Cu7Ti3 [C2/m] / r2SCAN meta-GGA / electronic density of states near the Fermi level (within about 0.2 eV) 0.865 states/eV per atom
CoPt3 [Pm-3m] / DFT (PBEsol) / electronic density of states near the Fermi level (within about 0.2 eV) 1.352 states/eV per atom / ⟨v_F⟩ 3.366 10⁵ m/s / spin polarization near the Fermi level -41.21 % / highest spin moment of any atom 2.017 μ_B; vs experiment: ordered moment = 1.64 μB (for Co, polarized neutron diffraction)
Sc2Rh6B [Fm-3m] / DFT (PBEsol) / electronic density of states near the Fermi level (within about 0.2 eV) 0.607 states/eV per atom
Cu2Sb-type AlGeMn, ε = +1% along [100], all other strain components zero / TASK / electronic density of states near the Fermi level (within about 0.2 eV) 0.414 states/eV per atom / spin polarization near the Fermi level -31.02 % / highest spin moment of any atom 3.183 μ_B; vs experiment: unstrained AlGeMn (Cu2Sb type, P4/nmm): ordered moment = 1.7 μB (for Mn, M(I) site)
HgLuSn2 [P4/nmm] / HSE06 hybrid DFT / electronic density of states near the Fermi level (within about 0.2 eV) 0.414 states/eV per atom
Ge6SiC [P3m1], -3.6% biaxial strain in the (0001) plane, other dimensions held / DFT (PBEsol) / electronic density of states near the Fermi level (within about 0.2 eV) 0.096 states/eV per atom / strain energy 34.73 meV per atom / half-trace of the in-plane stress tensor (compression negative) -8.383 GPa
ordered Mg0.5Hg0.5SnSe2 [P2/m] / MS-B86bl / electronic density of states near the Fermi level (within about 0.2 eV) 0.219 states/eV per atom
Se2Ta [R-3m], +1.6% biaxial (0001) strain at constant perpendicular cell length / r2SCAN+D3(BJ) / electronic density of states near the Fermi level (within about 0.2 eV) 0.588 states/eV per atom / ⟨v_F⟩ 4.674 10⁵ m/s / strain energy 5.660 meV per atom / half-trace of the in-plane stress tensor (compression negative) 2.458 GPa
HfVS3Te [P3m1], +1.5% biaxial strain in the (0001) plane / DFT (PBEsol) / electronic density of states near the Fermi level (within about 0.2 eV) 0.437 states/eV per atom / spin polarization near the Fermi level 74.27 % / highest spin moment of any atom 1.221 μ_B
Se2SnTe2Zr [P-3m1], -1.5% (0001) biaxial strain / r2SCAN+D3(BJ) / electronic density of states near the Fermi level (within about 0.2 eV) 0.266 states/eV per atom / strain energy 4.527 meV per atom / half-trace of the in-plane stress tensor (compression negative) -1.690 GPa
Ru3Si2Y [P6/mmm] / TPSS (remark: doubtful) / electronic density of states near the Fermi level (within about 0.2 eV) 0.896 states/eV per atom
Ga2RuSc3Zn3 [P-62m] / r2SCAN-L / electronic density of states near the Fermi level (within about 0.2 eV) 0.921 states/eV per atom
C4HfMoTi2 [C2/m] / r2SCAN+D3(BJ) / electronic density of states near the Fermi level (within about 0.2 eV) 0.315 states/eV per atom
Cr2CuS4 [C2/m] / SCAN (remark: not the ground state) / electronic density of states near the Fermi level (within about 0.2 eV) 0.365 states/eV per atom / spin polarization near the Fermi level -39.50 % / highest spin moment of any atom 1.438 μ_B
InNb3Ru4 [R-3m], +1.5% (0001) biaxial strain / optB86b-vdW / electronic density of states near the Fermi level (within about 0.2 eV) 1.122 states/eV per atom
fluorite AmO2 / WC (remark: doubtful) / electronic density of states near the Fermi level (within about 0.2 eV) 0.925 states/eV per atom / ⟨v_F⟩ 1.967 10⁵ m/s / spin polarization near the Fermi level 100 %
InNZr2 MAX phase, -0.8% (0001) biaxial strain / HSE06 hybrid DFT / electronic density of states near the Fermi level (within about 0.2 eV) 0.334 states/eV per atom / strain energy 1.778 meV per atom / half-trace of the in-plane stress tensor (compression negative) -2.049 GPa
CoGdIn5 [P4/mmm] / r2SCAN meta-GGA / electronic density of states near the Fermi level (within about 0.2 eV) 0.342 states/eV per atom / spin polarization near the Fermi level -7.34 % / highest spin moment of any atom 6.844 μ_B
CV2 [P-3m1], ε = +2.4% along [0001], all other strain components zero / rMS-RPBEl / electronic density of states near the Fermi level (within about 0.2 eV) 0.408 states/eV per atom / ⟨v_F⟩ 2.290 10⁵ m/s
Cd2HgS3 [I4/mmm] / r2SCAN-L / electronic density of states near the Fermi level (within about 0.2 eV) 0.173 states/eV per atom
AlMn [Pm-3m], -0.5% (110) biaxial strain / HSE06 hybrid DFT / electronic density of states near the Fermi level (within about 0.2 eV) 0.296 states/eV per atom / spin polarization near the Fermi level -43.09 % / highest spin moment of any atom 3.720 μ_B; vs experiment: unstrained AlMn (τ, P4/mmm): ordered moment = 1.94 μB (for Mn)
AgAlY [C2/m] / AM05 / electronic density of states near the Fermi level (within about 0.2 eV) 0.591 states/eV per atom
TaGeW2Si2 [Amm2] / HSE06 hybrid DFT / electronic density of states near the Fermi level (within about 0.2 eV) 0.466 states/eV per atom
2H-TaTe2 [P63/mmc] / PBEsol+SOC / electronic density of states near the Fermi level (within about 0.2 eV) 0.854 states/eV per atom
N4Ti3V [Cmmm], -1.5% (001) biaxial strain / rSCAN / electronic density of states near the Fermi level (within about 0.2 eV) 0.460 states/eV per atom
Co3CuN [Pm-3m] / WC / electronic density of states near the Fermi level (within about 0.2 eV) 1.280 states/eV per atom / spin polarization near the Fermi level -70.41 % / highest spin moment of any atom 1.310 μ_B
Co2GeRe [Fm-3m], same cell size and shape as MnCo2Ge / SCAN / electronic density of states near the Fermi level (within about 0.2 eV) 0.579 states/eV per atom / ⟨v_F⟩ 3.770 10⁵ m/s / spin polarization near the Fermi level 0.51 % / highest spin moment of any atom 1.606 μ_B
ZnRuPd6 [P4/mmm] / optPBE-vdW / electronic density of states near the Fermi level (within about 0.2 eV) 1.121 states/eV per atom / spin polarization near the Fermi level 7.47 % / highest spin moment of any atom 1.696 μ_B
AuGa3Zr2 [R-3m] / WC / electronic density of states near the Fermi level (within about 0.2 eV) 0.525 states/eV per atom
L12 Pt3Ti [Pm-3m], [001] axis strained uniaxially by +0.5% / rMS-RPBEl (remark: doubtful) / electronic density of states near the Fermi level (within about 0.2 eV) 0.359 states/eV per atom
Co2Ge2Ni [P4/mbm] / DFT (PBEsol) / electronic density of states near the Fermi level (within about 0.2 eV) 0.692 states/eV per atom
Pt3RuSi4Sr2 [P-4m2] / r2SCAN+SOC / electronic density of states near the Fermi level (within about 0.2 eV) 0.380 states/eV per atom